{"compound": "cubic Rb2LiDyBr6", "space_group": "Fm-3m", "method": "r2SCAN+rVV10", "remark": "has imaginary modes; without LO-TO splitting", "highest Γ-point phonon frequency [cm⁻¹]": 234}
{"compound": "triclinic NiSnF4", "space_group": "P-1", "method": "r2SCAN+U", "remark": "without LO-TO splitting", "highest Γ-point phonon frequency [cm⁻¹]": 493}
{"compound": "tetragonal Li5Pt2H9", "space_group": "I4/mcm", "method": "r²SCAN", "remark": "without LO-TO splitting", "highest Γ-point phonon frequency [cm⁻¹]": 2123}
{"compound": "orthorhombic BiCu2O2(AsO4)", "space_group": "Pnma", "method": "r²SCAN", "remark": "without LO-TO splitting", "highest Γ-point phonon frequency [cm⁻¹]": 871}
{"compound": "rhombohedral CdSnAsP", "space_group": "R3m", "method": "r2SCAN+rVV10", "remark": "without LO-TO splitting", "highest Γ-point phonon frequency [cm⁻¹]": 331}
{"compound": "hexagonal EuGe3", "space_group": "P6_3/mmc", "method": "r²SCAN", "remark": "without LO-TO splitting", "highest Γ-point phonon frequency [cm⁻¹]": 211}
{"compound": "monoclinic BiBr2Cl", "space_group": "C2/m", "method": "r2SCAN+rVV10", "remark": "without LO-TO splitting", "highest Γ-point phonon frequency [cm⁻¹]": 213}
{"compound": "mullite-type Bi2Fe4O9", "method": "PBEsol+U", "remark": "without LO-TO splitting", "highest Γ-point phonon frequency [cm⁻¹]": 811, "observed": "highest zone-centre phonon 812 cm⁻¹ (FTIR powder absorption)"}
{"compound": "WMoSe4", "space_group": "Cmm2", "method": "r2SCAN+rVV10", "remark": "without LO-TO splitting", "highest Γ-point phonon frequency [cm⁻¹]": 341}
{"compound": "tetragonal SrCaF4", "space_group": "I4_1/amd", "method": "r²SCAN", "remark": "without LO-TO splitting", "highest Γ-point phonon frequency [cm⁻¹]": 376}
{"compound": "monoclinic Co(C10H8N2)(C2O4)", "space_group": "C2", "method": "r2SCAN+rVV10", "remark": "without LO-TO splitting", "highest Γ-point phonon frequency [cm⁻¹]": 3178}
{"compound": "orthorhombic MgScCrS4", "space_group": "Imma", "method": "r²SCAN", "remark": "without LO-TO splitting", "highest Γ-point phonon frequency [cm⁻¹]": 383}
{"compound": "12R-Rb2LiFeF6", "method": "r2SCAN+U", "remark": "without LO-TO splitting", "highest Γ-point phonon frequency [cm⁻¹]": 550}
{"compound": "Ba3Mn2S7", "space_group": "I4/mmm", "method": "r²SCAN", "remark": "without LO-TO splitting", "highest Γ-point phonon frequency [cm⁻¹]": 316}
{"compound": "monoclinic barium sulphite", "space_group": "Pm", "method": "r²SCAN", "remark": "without LO-TO splitting", "highest Γ-point phonon frequency [cm⁻¹]": 961}
{"compound": "CaAl2As2", "space_group": "R-3m", "method": "r²SCAN", "remark": "without LO-TO splitting", "highest Γ-point phonon frequency [cm⁻¹]": 430}